Calculated properties

As measured, Cu3Sn (Pmmn) has a shear modulus of 46.7 GPa (ultrasonic pulse-echo). As measured, Cu3Sn (phase not stated) has a Young's modulus of 134 GPa. Cu3Sn (P63/mmc) was studied in r2SCAN+rVV10, where its shear modulus of elasticity equals 49 GPa and its Young's modulus equals 131 GPa.
Al2Cd2LiNaF12 (P321) was studied in r2SCAN+rVV10, where its shear modulus of elasticity equals 27 GPa and its Young's modulus equals 71 GPa.
Within r²SCAN, CoSi4 (P3121) is found to have a shear modulus of elasticity of 81 GPa and a Young's modulus of 202 GPa.
Within r2SCAN+rVV10, Cs7AsTe2 (P21/m) is found to have a shear modulus of elasticity of 5 GPa and a Young's modulus of 12 GPa.
Pt6CoHf (Fm-3m) was studied in r²SCAN, where its shear modulus of elasticity equals 92 GPa and its Young's modulus equals 245 GPa.
Al2PBr3 (I-42d) was studied in r²SCAN, where its shear modulus of elasticity equals 14 GPa and its Young's modulus equals 33 GPa.
CuNb3O8 (Cmcm) was studied in r²SCAN, where its shear modulus of elasticity equals 15 GPa and its Young's modulus equals 40 GPa.
Al4Cu3YO12 (Im-3) was studied in r²SCAN, where its shear modulus of elasticity equals 153 GPa and its Young's modulus equals 377 GPa.
Within r²SCAN, CaTlB5O10 (P2_1/c) is found to have a shear modulus of elasticity of 66 GPa and a Young's modulus of 169 GPa.
lithium manganese dioxide (P2_1/c) was studied in r2SCAN+U, where its shear modulus of elasticity equals 89 GPa and its Young's modulus equals 214 GPa.
Ga6ZnGe2S14 (C2) was studied in r²SCAN, where its shear modulus of elasticity equals 27 GPa and its Young's modulus equals 67 GPa.
Cr4Ge2O9Cl2 (P321) was studied in r2SCAN+U+rVV10, where its shear modulus of elasticity equals 26 GPa and its Young's modulus equals 63 GPa.
Be12Zn4Se15 (I-43m) was studied in r2SCAN+rVV10, where its shear modulus of elasticity equals 49 GPa and its Young's modulus equals 121 GPa.
Within r²SCAN, Mn2Fe3NiSi2 (P42/nnm) is found to have a shear modulus of elasticity of 111 GPa and a Young's modulus of 281 GPa.
Within r2SCAN+rVV10, Pb2SrS3 (C2/m) is found to have a shear modulus of elasticity of 32 GPa and a Young's modulus of 81 GPa.
Within r2SCAN+rVV10, VAl23Te14S22 (P1) is found to have a shear modulus of elasticity of 22 GPa and a Young's modulus of 53 GPa.
TaBa2As3 (Pnma) was studied in r2SCAN+rVV10, where its shear modulus of elasticity equals 22 GPa and its Young's modulus equals 57 GPa.
Cr8Al7TlSb8O48 (Cmm2) was studied in r²SCAN, where its shear modulus of elasticity equals 108 GPa and its Young's modulus equals 281 GPa.
Within r2SCAN+rVV10, Zn2SnGeN4 (Pmn21) is found to have a shear modulus of elasticity of 84 GPa and a Young's modulus of 216 GPa.
Within r2SCAN+rVV10, lithium hexachlorohafnate (P-31m) is found to have a shear modulus of elasticity of 21 GPa and a Young's modulus of 53 GPa.
Within r2SCAN+rVV10, HfBi12O20 (I23) is found to have a shear modulus of elasticity of 36 GPa and a Young's modulus of 91 GPa.
Lu3Hf2N4 (P-3m1) was studied in r²SCAN, where its shear modulus of elasticity equals 143 GPa and its Young's modulus equals 343 GPa.
Within r2SCAN+rVV10, NbK3TeS3 (P1) is found to have a shear modulus of elasticity of 8 GPa and a Young's modulus of 21 GPa.
Mg2InNbN4 (I-42m) was studied in r2SCAN+rVV10, where its shear modulus of elasticity equals 60 GPa and its Young's modulus equals 156 GPa.